{"compound": "CdI2-type MnI₂", "measured": "ordered moment = 4.6 μB (hexagonal, for Mn, neutron diffraction)", "method": "vdW-DF-cx", "Mn spin moment [μB]": 4.39}
{"compound": "monoclinic GaTe", "space_group": "C2/m", "measured": "electronic permittivity = 6.2", "method": "revPBE", "remark": "it relaxed far from the starting structure", "high-frequency dielectric constant": 5.74}
{"compound": "BaV₂O₆·H₂O", "space_group": "No. 19", "method": "BLYP", "remark": "it relaxed far from the starting structure", "mean atomic volume [Å³/atom]": 15.6}
{"compound": "α-ZrSi", "space_group": "Pnma", "measured": "volume = 17.41 Å³/atom (diffraction)", "method": "PBE", "mean atomic volume [Å³/atom]": 17.8}
{"compound": "MnBaO₃", "space_group": "No. 186", "method": "RPBE", "formation energy per atom [eV atom⁻¹]": -2.16}
{"compound": "CsCl-type AgLa", "measured": "volume = 26.58 Å³/atom (diffraction)", "method": "optB86b-vdW", "mean atomic volume [Å³/atom]": 27.0}
{"compound": "hcp Ho", "measured": "saturation moment per atom = 10.34 μB (low-temperature saturation magnetization)", "method": "MS2", "remark": "4f moments left out", "magnetization M [μB/atom]": 0.00}
{"compound": "orthorhombic Ta₃N₅", "measured": "volume = 12.82 Å³/atom (diffraction)", "method": "HSE06+D3", "mean atomic volume [Å³/atom]": 12.5}
{"compound": "zincblende InP", "space_group": "No. 216", "measured": "zone-centre TO phonon = 303 cm⁻¹ (table mostly at 300 K)", "method": "r2SCAN+D3", "ωTO(Γ) [1/cm]": 301}
{"compound": "monazite-type SrSeO₄", "method": "revPBE", "calculated minimum direct energy gap [eV]": 3.66}
{"compound": "rocksalt AgF", "space_group": "No. 225", "measured": "zone-centre LO phonon = 9.6 THz (NaCl structure)", "method": "vdW-DF-cx", "remark": "the same as its TO mode, since it is a metal in this method", "ωLO(Γ) [1/cm]": 191}
{"compound": "tetragonal Cd₃P₂", "measured": "formation enthalpy = -27.4 kcal/mol (298 K)", "method": "revPBE+D3", "formation energy per atom [eV atom⁻¹]": 0.03}
{"compound": "gadolinium orthoferrite (FeGdO₃)", "method": "LDA", "remark": "the same as without the splitting, since it is a metal in LDA", "frequency of the highest optical mode at Γ with LO–TO splitting [1/cm]": 630}
{"compound": "hexagonal close-packed Ti", "measured": "shear modulus = 44.8 GPa (polycrystal, 298 K), Young's modulus = 110 GPa (hcp), Poisson's ratio = 0.34 (>99% purity), C11 = 162.4 GPa (single crystal), C12 = 92 GPa (hcp alpha, single crystal, ultrasonic), C13 = 69 GPa (hcp, single crystal, 298 K)", "method": "LDA", "orientation-averaged shear modulus G [GPa]": 43.8, "Young's modulus of a randomly oriented polycrystal [GPa]": 118, "polycrystalline Poisson's ratio ν": 0.345, "C11 [GPa]": 189, "C12 [GPa]": 94.4, "C13 [GPa]": 92.8}
{"compound": "Sn₃CdCs₂Se₈", "space_group": "No. 19", "measured": "a = 7.934, b = 12.734, c = 18.539 Å (293 K, diffraction, on the paper's own axes)", "method": "PBE", "unit cell dimension a [angstrom]": 8.160, "cell length b [angstrom]": 13.743, "c lattice constant [angstrom]": 18.909}
{"compound": "tetragonal InTlSe₂", "space_group": "No. 140", "system": "geometry from r2SCAN plus rVV10 nonlocal correlation", "measured": "smallest direct gap = 1.36 eV (TlSe type, single crystal, forbidden direct transition, extrapolated to zero pressure, optical absorption)", "method": "r2SCANh", "calculated minimum direct energy gap [eV]": 1.36}
{"compound": "MoBr₃", "space_group": "No. 59", "measured": "MoBr3 (phase not stated): formation enthalpy = -284 kJ/mol (298 K)", "method": "B3LYP", "remark": "it relaxed far from the starting structure", "formation energy per atom [eV atom⁻¹]": -0.86}
{"compound": "Al₄W", "space_group": "No. 8", "method": "BLYP", "formation energy per atom [eV atom⁻¹]": -0.21}
{"compound": "Ruddlesden-Popper ZrBa₂S₄", "system": "geometry from r2SCAN plus rVV10 nonlocal correlation", "method": "r2SCAN0", "calculated energy band gap [eV]": 2.26}
{"compound": "K4Nb6O17", "space_group": "Pna21", "method": "MS2", "formation energy per atom [eV atom⁻¹]": -2.64}
{"compound": "antifluorite PbMg₂", "measured": "shear modulus = 28.3 GPa, Young's modulus = 68.2 GPa, Poisson's ratio = 0.21, C11 = 71.7 GPa, C12 = 22.1 GPa", "method": "revPBE+D3", "orientation-averaged shear modulus G [GPa]": 27.6, "Young's modulus of a randomly oriented polycrystal [GPa]": 67.9, "polycrystalline Poisson's ratio ν": 0.231, "C11 [GPa]": 72.3, "C12 [GPa]": 27.0, "C13 [GPa]": 27.0}
{"compound": "geikielite (TiMgO₃)", "measured": "a = 5.054, c = 13.905 Å (geikielite, powder, 298 K, after cooling from 890 C, X-ray diffraction)", "method": "AM05", "unit cell dimension a [angstrom]": 5.055, "c lattice constant [angstrom]": 13.897}
{"compound": "PbB₄O₇", "space_group": "No. 31", "measured": "volume = 8.58 Å³/atom (293 K, diffraction)", "method": "PBE", "mean atomic volume [Å³/atom]": 8.8}
{"compound": "cementite (Fe3C)", "space_group": "Pnma", "method": "LAK", "Fe spin moment [μB]": 2.79}
{"compound": "MnBi₂Te₄", "space_group": "No. 166", "measured": "volume = 31.69 Å³/atom (diffraction)", "method": "LDA", "mean atomic volume [Å³/atom]": 29.4}
{"compound": "CsSbS2", "space_group": "P21/c", "system": "on the r2SCAN+rVV10 structure", "method": "LC-ωPBE", "calculated minimum direct energy gap [eV]": 7.32}
{"compound": "rocksalt PbSe", "measured": "a = 6.12 Å (rock-salt, 300 K)", "method": "vdW-DF-cx", "unit cell dimension a [angstrom]": 6.115}
{"compound": "InBr", "space_group": "Cmcm", "measured": "a = 4.46, b = 12.39, c = 4.73 Å (diffraction, on the paper's own axes)", "method": "LAK", "unit cell dimension a [angstrom]": 4.640, "cell length b [angstrom]": 13.216, "c lattice constant [angstrom]": 4.834}
{"compound": "SiP2O7", "space_group": "Pa-3", "measured": "a = 7.48 Å (K6_1 type)", "method": "HSE06+D3", "unit cell dimension a [angstrom]": 7.628}
{"compound": "B2 AlIr", "space_group": "No. 221", "measured": "a = 2.987 Å (B2, Ir-rich, nominal 49 at.% Al, powder metallurgy alloy, XRD)", "method": "HSEsol", "unit cell dimension a [angstrom]": 2.968}
{"compound": "Ru₂USi₂", "space_group": "No. 139", "method": "r2SCAN+D4", "magnetization M [μB/atom]": 0.46}
{"compound": "SbSeI", "space_group": "Pnma", "measured": "SbSeI (Pnma): highest zone-centre phonon = 207 cm⁻¹ (film, Raman)", "method": "PET-MAD, harmonic, on a structure that the potential relaxed and DFT didn't", "remark": "without LO-TO splitting", "top zone-centre optical mode [1/cm]": 213}